DFT results

Compound  Space group  Case  observed  Functional  Remark  Calculated bandgap energy [eV]
CaCoF4  I41/a  (001) surface, 10.9 Å film  -  HSEsol  -  5.09
monoclinic HfW<sub>3</sub>C<sub>4</sub>  C2/m, monoclinic  -  -  HSEsol+SOC  -  0.00
monoclinic FeIr<sub>2</sub>Ni<sub>8</sub>  C2/m, monoclinic  (110) facet, 10.3 Å slab  -  r²SCAN  -  0.00
triclinic TiMo<sub>2</sub>W<sub>3</sub>PtAl  P1, triclinic  -  -  rev-vdW-DF2  -  0.00
BeMg2TeSeS  Cm  -  -  HSE06  -  2.84
rhombohedral Pb<sub>4</sub>SnSeTe<sub>4</sub>  R-3m, rhombohedral  -  -  optB88-vdW  -  0.51
tetragonal Co<sub>2</sub>Pt<sub>3</sub>  I4/mmm, tetragonal  -  -  HSE06  -  0.00
monoclinic MgIn<sub>2</sub>S<sub>2</sub>Te<sub>2</sub>  C2, monoclinic  -  -  PBE0-1/3  -  3.18
Nb5Mo4Fe  P4/mmm  -  -  HSE06  -  0.00
tetragonal MgZn<sub>2</sub>S<sub>3</sub>  I-4m2, tetragonal  (100) facet, 5.8 Å slab  -  AM05  -  2.67
trigonal GaAl<sub>2</sub>N<sub>2</sub>P  P3m1, trigonal  -  -  HISS  -  0.00
Heusler TiCo<sub>2</sub>Al  -  (110) facet, 4.1 Å slab  -  r²SCAN  doubtful  0.00
Pd<sub>2</sub>Te<sub>3</sub>  -  (10-10) thin film, roughly 11 Å in thickness, outermost Te sites occupied by S  -  HSE06  -  0.00
trigonal Nb<sub>3</sub>TeI<sub>7</sub>  P3m1, trigonal  -  -  HSE12s  -  1.16
CaLa2Ni4Ga2  C2/m  (010) surface, 8.3 Å film  -  GGA-PBEsol  -  0.00
YbIn3  Pm-3m  (111) surface, 10.5 Å film  -  LDA  4f levels left out  0.00
monoclinic TaMo<sub>2</sub>SeS<sub>5</sub>  Cm, monoclinic  -  -  r²SCAN+D3(BJ)  -  0.00
V5Al  Cmmm  -  -  vdW-DF2  -  0.00
monoclinic AlIn<sub>3</sub>N<sub>3</sub>As  Pm, monoclinic  -  -  HSE06  -  0.00
monoclinic TaTe<sub>3</sub>  P2<sub>1</sub>/m, monoclinic  -  -  LDA  -  0.00
rhombohedral MgSc<sub>4</sub>AgZn<sub>2</sub>  R-3m, rhombohedral  (11-20) facet, 4.8 Å slab  -  HSE06  -  0.00
hexagonal germanium selenide  P6<sub>3</sub>/mmc, hexagonal  -  GeSe (Pnma): band gap = 1.0 eV (single crystal, optical absorption)  optPBE-vdW  -  0.00
cubic barium calcium tungstate  Fm-3m, cubic  (110) facet, 5.9 Å slab  bulk Ba2CaWO6 (I4/m): optical gap = 3.6 eV (at room temperature, from the onset of optical absorption)  r²SCAN+rVV10  -  3.04
hexagonal neptunium trichloride  P6<sub>3</sub>/m, hexagonal  -  -  HSE06  -  3.13
rhombohedral Ti<sub>4</sub>Ru  R-3m, rhombohedral  (10-10) facet, 7.7 Å slab  -  HSE03  -  0.00
tetragonal Sc<sub>8</sub>Ta  I4/mmm, tetragonal  -  -  HSE03  -  0.00
I3K2Rb  No. 164  -  -  GGA-PBEsol  -  3.83
Hf8Al  I4/mmm  (101) surface, 7.8 Å film  -  r²SCAN  -  0.00
rhombohedral nickel trifluoride  R-3, rhombohedral  -  -  GGA-PBEsol  -  0.32
monoclinic Ti<sub>5</sub>MoC<sub>6</sub>  C2/m, monoclinic  (010) facet, 4.6 Å slab  -  GGA-PBEsol  -  0.00
monoclinic La<sub>4</sub>N<sub>2</sub>SSe<sub>2</sub>  C2/m, monoclinic  (010) facet, 6.0 Å slab  -  HSE06  -  0.60
orthorhombic In<sub>3</sub>GaSe<sub>3</sub>S  Pmc2<sub>1</sub>, orthorhombic  free-standing 2D crystal, thickness of 2 layers  -  HSE06+D3  -  2.00